Formula  Symmetry  System  Method  Remark  Result  measured
LaMn6Ge4P2  Cmcm  -  GGA-PBE  -  enthalpy of formation -0.25 eV per atom  -
La2O3  P6/mmm  +1% biaxial strain in the (0001) plane  r2SCAN meta-GGA  -  E(ε) − E(0) 2.100 meV/atom; ⟨σ∥⟩ (tension positive) 1.691 GPa  -
cubic cesium trichlorostannate  Pm-3m, No. 221  -  GGA-PBEsol  -  calculated E_gap 0.59 eV  band gap 2.83 eV (cubic perovskite, powder, 300 K, UV-visible diffuse reflectance)
trigonal Zn3SSeTe  P3m1, No. 156  -  GGA-PBE  -  Debye temperature derived from elastic moduli 263.9 K  -
trigonal MoTaS3Se  P3m1, No. 156  +1% biaxial strain in the (0001) plane  rev-vdW-DF2  -  density of states N(E) averaged over approximately EF ± 0.2 eV 0.425 states/eV per atom; E(ε) − E(0) 3.023 meV/atom; ⟨σ∥⟩ (tension positive) 2.402 GPa  -
B2 PdCa  -  -  MACE-MPA-0 (machine-learned potential)  -  enthalpy of formation -0.68 eV per atom  -
rhombohedral yttrium scandium indium nitride (Y2ScInN4)  R-3m, No. 166  -  PET-OMat-S (machine-learned potential)  -  atomic volume 13.5 A^3/atom  -
BaCaSn2O6  Amm2  -  rigid-ion Morse (force field)  without LO-TO splitting  highest-frequency Γ mode without LO–TO splitting 787 cm^-1  -